MgCdSe2 (P3m1) by DFT-PBEsol (remark: without LO-TO splitting) → highest zone-center phonon 310 cm⁻¹
boron nitride, nanosheet by MACE-MPA-0 (machine-learned potential) (remark: without LO-TO splitting) → highest zone-center phonon 747 cm⁻¹
Zn<sub>3</sub>Ge<sub>3</sub>P<sub>4</sub>Cl<sub>4</sub> (Imm2) by SevenNet-0 (machine-learned potential) (remark: doubtful: it relaxed to a cell whose proportions differ from the given one's by over 8%; without LO-TO splitting) → highest zone-center phonon 323 cm⁻¹
InGaPAs (R3m) by PET-MAD-S 1.6 (machine-learned potential) (remark: without LO-TO splitting) → highest zone-center phonon 320 cm⁻¹
AsTe (Fm-3m), +1% (001) biaxial strain by rev-vdW-DF2 (remark: without LO-TO splitting) → highest zone-center phonon 130 cm⁻¹
SrBaZr<sub>2</sub>O<sub>6</sub> (I-42m) by rigid-ion Morse (force field) (remark: without LO-TO splitting) → highest zone-center phonon 943 cm⁻¹
SiGe (P-6m2), +2.4% biaxial strain parallel to (10-10), zero out-of-plane strain by CHGNet 0.3.0 (machine-learned potential) (remark: without LO-TO splitting) → highest zone-center phonon 347 cm⁻¹; vs experiment: Si0.5Ge0.5 (diamond-type random alloy, Fd-3m): highest zone-centre phonon = 490 cm⁻¹ (film, 300 K, Raman scattering)
BaCa<sub>4</sub>Si<sub>3</sub> (P4/mmm) by DFT-PBE (remark: without LO-TO splitting) → highest zone-center phonon 345 cm⁻¹